Benchmark for C6H20N2O8P2 (P21/c)

Volume. Calculations give 7.94 Å³/atom with r2SCAN+rVV10. Experiment gives 8.25 Å³/atom (293 K, diffraction).